Q: What does rigid-ion Morse (force field) give for orthoenstatite-type magnesium metagermanate (remark: without LO-TO splitting)?
A: The highest phonon wavenumber at q = 0 (without LO–TO splitting) is 1030 cm⁻¹.
Experiment gives it a highest zone-centre phonon of 903 cm⁻¹ (powder, micro-Raman spectroscopy).

Q: What does SevenNet-0 (machine-learned potential) give for a freestanding sheet of vanadium disulfide (cell parameters taken from TaS2) (remark: without LO-TO splitting)?
A: The highest phonon wavenumber at q = 0 (without LO–TO splitting) is 305 cm⁻¹.

Q: What does rev-vdW-DF2 give for Ga2Zn2O5 [P-3m1] (remark: without LO-TO splitting)?
A: The highest phonon wavenumber at q = 0 (without LO–TO splitting) is 536 cm⁻¹.

Q: What does PET-OMat-S (machine-learned potential) give for PtCo3Al4 [P4/mmm] (remark: without LO-TO splitting)?
A: The highest phonon wavenumber at q = 0 (without LO–TO splitting) is 382 cm⁻¹.